First-principles data

crystal  symmetry  system  functional  result  experimental value
VRh  Cmmm  (111) surface  r2SCAN meta-GGA  surface energy per unit area 2.76 J m-2  -
Rb2In2B2P4O16(OH)2  P-1  -  QSGW  theoretical E_gap 9.37 eV  -
LaSbS₃  Pnma, No. 62  -  r²SCAN+rVV10  shear elastic modulus 31 GPa; E-modulus 80 GPa  -
Ba₂LaCu₂CoO₇  Pmmm, No. 47  -  r2SCAN meta-GGA  maximum local moment m_max 2.02 μ_B; volume magnetization μ_0M 0.00 T; magnitude of the spin polarisation of the Fermi-level density of states 0.00 %; energetic preference for ferromagnetism over the lowest-lying alternative ordering -8 meV per magnetic atom  -
Ti₂VO₄  C2/c, No. 15  -  r²SCAN+U  cell volume per atom 11.3 Å³/atom  -
Pt₂B  P6₃/mmc, No. 194  -  r2SCAN meta-GGA  net magnetization 0.00 μB per atom  -
ZrOs₂(11-23)  P6₃/mmc, No. 194  -  r2SCAN meta-GGA  surface energy per unit area 2.90 J m-2  -
β-ZrNCl  -  -  r²SCAN+rVV10  crystallographic density D_x 4.50 g/cm^3; energy relative to competing phases -194 meV/atom; cohesive energy E_c 6.22 eV/atom  -
SiAs  P-3m1  -  r²SCAN+D4  theoretical E_gap 0.73 eV  SiAs (C2/m): band gap = 1.45 eV (powder, diffuse reflectance)
Hf6PtSn2  P-62m  (11-21) surface  r2SCAN meta-GGA  surface energy per unit area 1.76 J m-2  -
Sc8N7  Fm-3m  neutral N vacancy, N-rich  r2SCAN meta-GGA  defect formation energy 4.25 eV  -
Pd2TiIn  Fm-3m  -  r2SCAN meta-GGA  shear elastic modulus 32 GPa; E-modulus 90 GPa  -